Computed values

(112̄0) MnCu₃Al₆ surface in P3m1, 4.1 Å thick film
functional: PBEsol+DMFT
calculated band gap: 0.00 eV

La₂AgCu in Pmn2₁
functional: BEEF-vdW
calculated band gap: 0.00 eV

Ga2PSb in I-42d
functional: HISS
calculated band gap: 1.86 eV

(100) GaAl₂N₃ surface in I4̄m2, 9.4 Å thick film
functional: AM05
calculated band gap: 2.36 eV
observed: GaAl2N3 (alloy, P63mc): band gap = 4.87 eV (film, optical transmittance and reflectance)